Calculated properties

Compound  Space group  System  Functional  Remark  Result  observed
GaIr2Hf  I4/mmm  biaxial ε∥ = -1.6%, (001) plane  DFT (LDA)  -  mean atomic volume 15 Å³/atom  -
VRh  Pm-3m  -  DFT-HSE06  doubtful: the cell is unstable against strain in DFT  isotropic aggregate VP 5.753 km s⁻¹; polycrystalline transverse sound velocity 3.062 km s⁻¹; ΘD (elastic) 421.6 K  -
CdCu2SiSe4  Pmn21  +4.5% shear deformation between [100] and [001]  SCAN0  -  theoretical energy band gap 2.4 eV  -
Cu4In3AuSn4  I-42m  -  DFT (LDA)  doubtful: it includes the strain energy of another functional's geometry  CuInSn–CuAuSn mixing energy (P42/mmc endmembers as reference) -7.226 meV atom⁻¹  -
MnAl2Pd9  P-3m1  -  DFT-r2SCAN  -  mean atomic volume 15 Å³/atom  -
InAu3Sb2  I4/mmm  -  r2SCAN+rVV10  doubtful: it includes the strain energy of another functional's geometry  E_form -0.1 eV per atom  -
InIrS  Pmn21  -  TASK  -  electron band mass 1.48 m0  -
SrCdS2O8  R-3  -  DFT-PBEsol  -  lowest zone-center optical phonon frequency (negative if imaginary) 69.81 1/cm; average ε∞ 3.026; mean long-wavelength refractive index 1.740; Δn (ne − no) -0.014  -
In4ScLuS8  C2/m  under biaxial strain of -3% in the (010) plane, other dimensions fixed  DFT-PBEsol  -  average DOS within approximately ±0.4 eV of the Fermi level 0.361 states/eV per atom; energy relative to the unstrained structure 18.74 meV atom⁻¹; mean biaxial stress (tension positive) -4.519 GPa  -
CoPdB2  Amm2  -  MACE-MPA-0 (machine-learned potential)  -  mean atomic volume 9 Å³/atom  -
BiCa4Au4Sb3  P-43m  -  DFT-PBEsol  -  average DOS within approximately ±0.4 eV of the Fermi level 0.104 states/eV per atom; G_VRH 30.58 GPa; Hill-averaged Young's modulus 79.14 GPa; highest Γ-point phonon frequency of the simulation cell 207.1 1/cm; AuCaBi–AuCaSb mixing energy (F-43m endmembers as reference) 1.861 meV atom⁻¹; Poisson's ratio (Voigt–Reuss–Hill average) 0.294  -
SnPbAg2S2Se2  C2  -  DFT-HSE06  -  E_form -0.4 eV per atom  -
ordered Rb0.5Na0.5InBr2  P2/m  -  DFT-HSE06  -  incompressibility 16 GPa  -
AlPt2ScCa  I-4m2  -  DFT-HSE06  -  theoretical energy band gap 0.0 eV  -
TiNbRu3Al  Amm2  -  PET-MAD-S 1.6 (machine-learned potential)  -  E_form -0.7 eV per atom  -
Cu3AsS4  P-43m  biaxial ε∥ = +2%, (111) plane  DFT-HSE06  doubtful  theoretical energy band gap 0.4 eV  unstrained Cu3AsS4 (phase not stated): band gap 1.24 eV (298 K)
RhCu3  Immm  -  DFT-r2SCAN  -  theoretical energy band gap 0.0 eV  -
SiPtO4  Cmmm  -  DFT-PBEsol  without LO-TO splitting  highest-frequency Γ mode without LO–TO splitting 853 1/cm  -
ordered Cd0.4Hg0.4Zn0.2Se  R3m  biaxial ε∥ = +2.4%, (10-10) plane  DFT-PBEsol  -  lowest zone-center optical phonon frequency (negative if imaginary) 20.72 1/cm  -
MnCaSi2O6  R-3  -3% [11-20] uniaxial strain, lateral dimensions fixed  DFT-r2SCAN  doubtful: two programs disagree under PBEsol  energy relative to the unstrained structure 7.173 meV atom⁻¹  -
2H-GaAs  -  under biaxial strain of +3% in the (11-20) plane, other dimensions fixed  rMGGAC  doubtful: the run may have ended in a false, metastable or unconverged electronic or spin state  theoretical lowest direct band-gap energy E_dir 1.808 eV  unstrained GaAs (ZnS type, F-43m): band gap 1.35 eV (298 K)
γ-GaSe  -  uniaxially strained by -1% along [1-100]  DFT-r2SCAN  -  theoretical energy band gap 1.6 eV  unstrained GaSe (R3m): band gap 2.1 eV (Photoluminescence)
Cd2PbRb2Se4  C2/m  uniaxially strained by +1% along [010]  DD-RSH-CAM  -  theoretical energy band gap 2.4 eV  -
fluorite-type Al2Pt  -  -  DFT-PBEsol  -  average DOS within approximately ±0.4 eV of the Fermi level 0.398 states/eV per atom  -
SnCuY  P63mc  -  HISS+SOC  -  mean atomic volume 22 Å³/atom  -
ordered SrS0.2Se0.8  I4/mmm  at a pressure of 2 GPa  DFT-PBEsol  -  theoretical energy band gap 2.0 eV  -
Rb2ScCl5  P4/mmm  -  SCAN+rVV10  -  E_form -2.4 eV per atom  -
SnPbS2  R-3m  under biaxial strain of +1.5% in the (0001) plane, other dimensions fixed  CHGNet 0.3.0 (machine-learned potential)  -  energy relative to the unstrained structure 3.533 meV atom⁻¹; mean biaxial stress (tension positive) 1.406 GPa  -
Mg4SSeTe2  R3m  -  DFT-HSE06  without LO-TO splitting  highest-frequency Γ mode without LO–TO splitting 360 1/cm  -
Pd5SiP  P4/mmm  -  BLYP  -  average DOS within approximately ±0.2 eV of the Fermi level 0.493 states/eV per atom  -
Al2PdZr2  P4/mbm  -  DFT-r2SCAN  -  theoretical energy band gap 0.0 eV  -
ordered In0.4Ga0.2Al0.4P  I-4m2  -  PET-OMAD-S (machine-learned potential)  -  E_form -0.4 eV per atom  -